Calculated properties

Q: What does DFT-r2SCAN give for a (100)-oriented film of Ni2Hf2Mg (thickness t ≈ 7 Å (ordered-cell indices), Ti substitution at the outermost Hf sites)?
A: The net spin moment is 0.3 μ_B/atom.

Q: What does DFT-HSE06 give for a (11-20)-oriented surface of MnPbAg2Cl6 (#148) (13.3 Å thick)?
A: The net spin moment is 0.5 μ_B/atom.

Q: What does mBEEF give for Au2MnMg (#123)?
A: The net spin moment is 1.1 μ_B/atom.

Task: estimate the DFT-HSE06 result for a (010)-oriented film of IrMn2 (thickness ≈ 7 Å, Pt substituted for the outermost Ir).
Answer: net spin moment 2.9 μ_B/atom

Task: estimate the DFT-r2SCAN result for CoFeCuSrF8 (#35).
Answer: net spin moment 0.7 μ_B/atom

Q: What does DFT-r2SCAN give for a (100)-oriented surface of Co2ZrAs2 (#129) (5.9 Å thick)?
A: The net spin moment is 0.3 μ_B/atom.

When SnFe3 (P63/mmc) is measured, the net moment is 1.7 μB/atom (at 2 K, by SQUID magnetometry, on a single crystal).
Task: estimate the DFT-HSE06 result for SnFe3 (#194).
Answer: net spin moment 2.1 μ_B/atom

Task: estimate the BEEF-vdW result for Mn6Sn2CN (C2/m).
Answer: net spin moment 1.3 μ_B/atom

Q: What does DFT-HSE06 give for a (11-20)-oriented film of CrFrSe2 (thickness ≈ 8 Å, indices referred to the ordered cell)?
A: The net spin moment is 0.8 μ_B/atom.

Q: What does DFT-HSE06 give for a (11-20)-oriented surface of AgCo3 (#187) (5.2 Å thick)?
A: The net spin moment is 1.5 μ_B/atom.

Task: estimate the r2SCAN+rVV10 result for a (101)-oriented surface of AgAu4Mn (#123) (9.4 Å thick) (remark: not the ground state).
Answer: net spin moment 0.7 μ_B/atom

Task: estimate the DFT-PBEsol result for a (11-20)-oriented surface of CuAg3Co3 (#160) (4.0 Å thick).
Answer: net spin moment 0.8 μ_B/atom

In experiments on ScGdGe (I4/mmm), the saturation moment per atom is 2.467 μB (magnetization at 70 kOe).
Task: estimate the DFT-PBEsol result for ScGdGe (#139).
Answer: net spin moment 2.6 μ_B/atom

Task: estimate the r2SCAN+rVV10 result for a (110)-oriented surface of MnK2H6 (#225) (5.7 Å thick).
Answer: net spin moment 0.3 μ_B/atom

Task: estimate the GAM result for Al6Rh3Co2Pt (#65).
Answer: net spin moment 0.1 μ_B/atom

Task: estimate the DFT-r2SCAN result for a (001) film of Cr2Rh5 (about 10 Å thick ({11-23} on the underlying hexagonal axes), with Ir for the outermost Rh) (remark: doubtful).
Answer: net spin moment 0.4 μ_B/atom